{"formula": "ordered Nb₀.₅Ta₀.₅Al", "sg": "Cmmm", "xc": "SCAN", "V/N [Å^3/atom]": 16.5}
{"formula": "MnPtSe₄", "sg": "P1̄", "xc": "r²SCAN+rVV10", "V/N [Å^3/atom]": 21.2}
{"formula": "Ta₄Nb₂Mo", "sg": "Cmmm", "xc": "TM", "V/N [Å^3/atom]": 18.0}
{"formula": "BiVO₄", "sg": "C2", "xc": "PBEsol", "V/N [Å^3/atom]": 15.0, "measured": "BiVO4 (Pbcn): volume 13.44 Å³/atom (diffraction)"}
{"formula": "ordered In₀.₂₅Ga₀.₇₅As", "sg": "Cm", "xc": "HSE06", "V/N [Å^3/atom]": 24.3}
{"formula": "RuCoNiAl₃", "sg": "P4mm", "case": "biaxially strained by +2% in the (001) plane", "xc": "PET-OMat-S (machine-learned potential)", "V/N [Å^3/atom]": 12.8}
{"formula": "ScAgCuIn", "sg": "F-43m", "case": "+1% biaxial strain in the (001) plane", "xc": "r²SCAN+SOC", "V/N [Å^3/atom]": 17.8}
{"formula": "HgMn₃S₂Te₂", "sg": "R3m", "xc": "r²SCAN+rVV10", "remark": "not the ground state", "V/N [Å^3/atom]": 27.2}
{"formula": "NaAg₄Cl₅", "sg": "I4/mmm", "case": "uniaxial strain ∥ [001]: -0.75%", "xc": "GFN1-xTB (tight binding)", "V/N [Å^3/atom]": 21.1}
{"formula": "TiNb₂CN₂", "sg": "I4/mmm", "xc": "r2SCAN", "V/N [Å^3/atom]": 10.6}
{"formula": "CsAgSe", "sg": "P4/nmm", "xc": "HSE06", "V/N [Å^3/atom]": 31.2}
{"formula": "CN", "sg": "Pnnm", "case": "biaxially strained by -3% in the (010) plane", "xc": "PBEsol", "V/N [Å^3/atom]": 5.9}
{"formula": "Y₂Sc₂Ge₂N", "sg": "I4/mmm", "xc": "HISS", "V/N [Å^3/atom]": 19.8}
{"formula": "AuZn₅", "sg": "P6̄2m", "case": "7.5 GPa", "xc": "PET-OMAD-S (machine-learned potential)", "V/N [Å^3/atom]": 13.4}
{"formula": "NbPdGa", "sg": "Fmm2", "xc": "PET-OMat-S (machine-learned potential)", "V/N [Å^3/atom]": 15.9}
{"formula": "SrNiSnGe₂", "sg": "I4mm", "xc": "r²SCAN+rVV10", "V/N [Å^3/atom]": 20.6}
{"formula": "IrSbP", "sg": "P21/c", "case": "+1.5% biaxial strain in the (001) plane", "xc": "r²SCAN+SOC", "V/N [Å^3/atom]": 19.1}
{"formula": "Li₃Zn", "sg": "P4/mmm", "xc": "PET-OMAD-S (machine-learned potential)", "V/N [Å^3/atom]": 16.8}
{"formula": "CsCl₂", "sg": "C2/m", "xc": "LDA", "V/N [Å^3/atom]": 34.2}
{"formula": "Ti2Ga", "sg": "Immm", "xc": "r2SCAN", "V/N [Å^3/atom]": 16.1, "measured": "Ti2Ga (P63/mmc): volume 16.15 Å³/atom (diffraction)"}
{"formula": "TlLiMg3O4", "sg": "Cm", "xc": "LAK", "V/N [Å^3/atom]": 12.9}
{"formula": "ordered Ga₀.₅Al₀.₅N", "sg": "P4/nmm", "xc": "r2SCAN", "V/N [Å^3/atom]": 8.8}
{"formula": "NiTeSe", "sg": "P3m1", "xc": "r²SCAN+SOC", "V/N [Å^3/atom]": 20.8}
{"formula": "LaAu₂Zn₂", "sg": "I4/mmm", "case": "uniaxial strain ∥ [001]: +1%", "xc": "r²SCAN-L", "V/N [Å^3/atom]": 21.1}